With r²SCAN, we obtain for monoclinic Zr3Ta5N6 (zirconium tantalum nitride) (C2/m, no. 12) a Debye temperature Θ_D from the average sound velocity of 457.1 K.

Calculations on monoclinic Mg3CdHgSeTe4 (Cm, no. 8) with evGW0@r²SCAN yield a calculated E_g of 2.40 eV.

With rVV10, we obtain for monoclinic C3H6WN2O6 (P21/m, no. 11) a volume per atom of 10.5 Å^3/atom.

Calculations on TaP (I41md) (-1.5% biaxial strain in the (100) plane) with PBEsol yield a calculated E_g of 0.00 eV. Experiment gives unstrained TaP (I41md) a band gap of 0 eV (metallic, no gap).

With PBEsol, we obtain for rhombohedral InFeB2O6 (R-3, no. 148) (magnetic ordering: UUD) a largest single-site spin moment (m_max) of 4.018 μB and an energy relative to the FM-initialized state of -38.88 meV per Fe atom.

With SevenNet-0 (machine-learned potential), we obtain for cubic Li2CdSi (lithium cadmium silicide) (Fm-3m, no. 225) an elastic stiffness coefficient c11 of 36.12 GPa, an elastic stiffness coefficient c12 of 43.25 GPa and an elastic stiffness coefficient c44 of 37.00 GPa.

With SCAN+rVV10, we obtain for Cd2V3O8 (C2/m) a largest single-site spin moment (m_max) of 1.015 μB.

With HSE06, we obtain for monoclinic Ta2Nb4As3Bi3 (Cm, no. 8) a density of states within about 0.4 eV of the Fermi energy of 0.289 states/eV per atom.

Calculations on tetragonal Ba-Mg-Au compound BaMg2Au2 (I4/mmm, no. 139) (+0.75% axial strain in the [001] direction) with PBEsol yield a density of states within about 0.2 eV of the Fermi energy of 0.481 states/eV per atom, an E(ε) − E(0) of 0.146 meV atom⁻¹ and a σ_uniaxial (tensile > 0) of 0.337 GPa.

With r²SCAN, we obtain for Ti3MoAl2 (P-3m1) (+1.5% uniaxial strain along [0001], other dimensions held) an E(ε) − E(0) of 2.660 meV atom⁻¹ and a σ_uniaxial (tensile > 0) of 4.028 GPa.

With r²SCAN, we obtain for In6AlAsP2Sb4 (Cm) (remark: doubtful: the gap is so narrow that the bands may be inverted) an effective mass of electrons of 0.03 m_e.

With LDA, we obtain for monoclinic Pd-Ni compound PdNi3 (C2/m, no. 12) (ferromagnetic) a net magnetization of 0.55 Bohr magnetons per atom. Experiment gives Ni0.75Pd0.25 (alloy, Fm-3m) a saturation moment per atom of 0.59 μB.